Calculated properties

Task: estimate the DFT (r2SCAN) result for BaSi2B2O8 (Pnma).
Answer: total (electronic + ionic) dielectric constant 7.1

Task: estimate the DFT (r2SCAN) result for rhombohedral zinc cyanamide (ZnCN₂) (No. 160).
Answer: magnetization M 0.00 μB per atom

Q: What does r2SCAN, of the electrons alone give for monoclinic Li₃Bi₃Se₂S₄ (No. 12)?
A: The n is 3.533 and the birefringence magnitude is 0.827.

Q: What does r2SCAN+rVV10 give for orthorhombic barium orthotitanate (Ba₂TiO₄) (No. 63)?
A: The highest Γ-point phonon frequency without LO–TO splitting is 597 1/cm, the position of the strongest Raman peak between 120 and 400 cm⁻¹ is 132 1/cm, the scattering efficiency S of the strongest band at Raman shifts from 120 to 400 cm⁻¹ is 1169.6 10⁻⁹ per cm and steradian, the total Raman dS/dΩ (non-LO modes, 120–400 cm⁻¹) is 2318.6 10⁻⁹ per cm and steradian and the peak area of the strongest Raman mode in the 120–400 cm⁻¹ region normalized to the area of the entire spectrum is 35 %.

Task: estimate the DFT (r2SCAN) result for tetragonal LaOsN (No. 131).
Answer: E_form -0.72 eV per atom

Task: estimate the derived from perturbation theory for the dielectric response (r2SCAN) result for monoclinic diphosphorus trisulfide (P₂S₃) (No. 5).
Answer: in-plane birefringence Δn 0.266

Q: What does hybrid DFT (HSE06) give for tetragonal TlPaO₄ (No. 88)?
A: The calculated band gap is 3.11 eV.

Task: estimate the DFT (r2SCAN) result for rhombohedral NaTlMg₂F₆ (No. 146).
Answer: calculated band gap 5.27 eV

Task: estimate the PBEsol, with HSE06's band energies result for trigonal barium zincate (BaZnO₂) (No. 152) (carriers: electrons).
Answer: electron mobility along the highest-mobility axis (full matrix elements) 72 cm2/V·s, basal-plane electron mobility (tetragonal, trigonal or hexagonal crystal) 61 cm2/V·s, mobility of electrons along the unique axis c of a uniaxial crystal 72 cm2/V·s, electron weighted mobility μw (mobility × DOS mass^(3/2)) 16 cm2/V·s, τm (electrons) 15 fs and n-type Seebeck coefficient magnitude predicted by that model for 10¹⁸ carriers/cm³ 330 μV K⁻¹

Task: estimate the isotropic Eliashberg theory in PBEsol result for BaPdSn3 (I4mm).
Answer: Tc (isotropic Migdal–Eliashberg) 0.0 K

Task: estimate the G0W0 with spin-orbit coupling result for tetragonal CsLiZnS₂ (No. 119).
Answer: calculated band gap 4.52 eV

Q: What does the Bethe-Salpeter equation (on r2SCAN's bands) give for orthorhombic NH₂F₇ (No. 35)?
A: The lowest singlet exciton binding energy from the Bethe–Salpeter equation is 2.050 eV, the first bright exciton energy above S1 is 454 meV and the total oscillator strength f_tot of the first bright exciton is 0.15 per nm³.

Q: What does Boltzmann equation in PET-MAD, on a structure that the potential relaxed and DFT didn't give for orthorhombic SrGa₂GeO₆ (No. 63) (temperature: 300)?
A: The relative coherence contribution to the lattice thermal conductivity at 300 K (BTE, machine-learned potential) is 4 %, the Γ_4ph/Γ_total of heat-carrying modes (300 K, BTE, ML potential) is 3 % and the κ-weighted median phonon MFP (MLIP, BTE, 300 K) is 31.0 nm.

Task: estimate the r2SCAN+rVV10 result for In5Te6Cl3 (Pm).
Answer: volume 37.2 Å3/atom

Q: What does hybrid DFT (HSE06) give for double perovskite Ba₂ZnMoO₆?
A: The calculated band gap is 3.62 eV.

Q: What does DFT (r2SCAN) give for hexagonal SrHgZn (No. 194)?
A: The mass density is 7.33 g/cc, the signed distance to the hull of all other phases (positive above) is 23 meV atom⁻¹, the cohesive energy per atom is 1.67 eV per atom and the density of states at the Fermi energy is 0.60 per eV per atom.

Q: What does r2SCAN+rVV10 give for orthorhombic CdCl₂·H₂O (No. 62)?
A: The magnetization M is 0.00 μB per atom.

Q: What does r2SCAN, of the electrons alone, at long wavelengths give for orthorhombic yttrium metaborate (YB₃O₆) (No. 29)?
A: The birefringence magnitude is 0.033 and the n is 1.840.

Task: estimate the DFT (r2SCAN) result for orthorhombic zirconium monoboride (ZrB) (No. 63).
Answer: E_form -0.73 eV per atom

Task: estimate the DFT (r2SCAN) result for tetragonal BaMg₂V₂O₈ (No. 142).
Answer: volume 12.5 Å3/atom
Experimentally, it has a volume of 12.55 Å³/atom (diffraction).

Task: estimate the r2SCAN+rVV10 result for LiBaSb (P63/mmc).
Answer: hole density-of-states effective mass 0.612 m0, separation ΔE between the top valence band and the next lower band at the hole band edge 0.02 eV, contrast between electron and hole directions 3.9 and mean effective mass m* of the heavier charge carrier 0.43 m0

Q: What does PBEsol, fully quasi-harmonic give for hexagonal Zr₃Cu₄Ge₂ (No. 189)?
A: The direction-averaged CLTE (PBEsol, full QHA, T = 300 K) is 11.0 ×10⁻⁶ K⁻¹.

Task: estimate the DFT (r2SCAN) result for tetragonal rubidium calcium tantalate (RbCa₂Ta₃O₁₀) (No. 123).
Answer: volume 14.4 Å3/atom
In the lab, it shows a volume of 13.99 Å³/atom (diffraction).

Q: What does DFT (r2SCAN) give for Nb2CAs MAX phase (P63/mmc)?
A: The spectral width of the hyperbolic region is 0.00 eV, the chroma C* is 7, the L* colour parameter is 77, the red–green coordinate a* is 1, the color coordinate b* is 6 and the smallest principal value of ħω_p is 4.85 eV.